Q: What does PBEsol give for AlVC2 (P3m1) (+2% biaxial strain in the (0001) plane)?
A: The volume is 10.8 Å³/atom.

Q: What does PET-OMat-S (machine-learned potential) give for HfLi$_8$O$_6$ (R-3)?
A: The volume is 9.0 Å³/atom.

Task: estimate the PBE result for C54 TiSi$_2$.
Answer: volume 14.1 Å³/atom
In the lab, it shows a volume of 14.14 Å³/atom (diffraction).

Task: estimate the PBEsol result for NbP (P-6m2) (+1.5% biaxial strain in the (0001) plane).
Answer: volume 15.9 Å³/atom

Q: What does r²SCAN give for ordered HgS$_{0.5}$Se$_{0.5}$ (R3m)?
A: The volume is 27.9 Å³/atom.

Task: estimate the LDA result for In$_3$PSb$_2$ (I4/mmm).
Answer: volume 24.7 Å³/atom

Q: What does MACE-MPA-0 (machine-learned potential) give for ZnCdMg$_2$O$_4$ (R-3m)?
A: The volume is 10.7 Å³/atom.

Q: What does MEAM (force field) give for 21R-SiC (R3m)?
A: The volume is 10.4 Å³/atom.
In the lab, SiC (P3m1) shows a volume of 10.34 Å³/atom (diffraction).

Task: estimate the PBEsol result for C15 Rh$_2$Lu.
Answer: volume 16.7 Å³/atom
Experiment gives Rh2Lu (Fd-3m) a volume of 17.04 Å³/atom (diffraction).

Task: estimate the PBE result for Ba2SrTi3O9 (P4/mmm) (-0.5% uniaxial strain along [001]).
Answer: volume 12.7 Å³/atom

Q: What does GFN1-xTB (tight binding) give for Sn (P6$_3$/mmc)?
A: The volume is 34.5 Å³/atom.
In experiments on Sn (I41/amd), the volume is 27.05 Å³/atom (diffraction).

Task: estimate the PBEsol result for ZnPbTe$_2$ (I4/mcm) (at 4 GPa).
Answer: volume 25.3 Å³/atom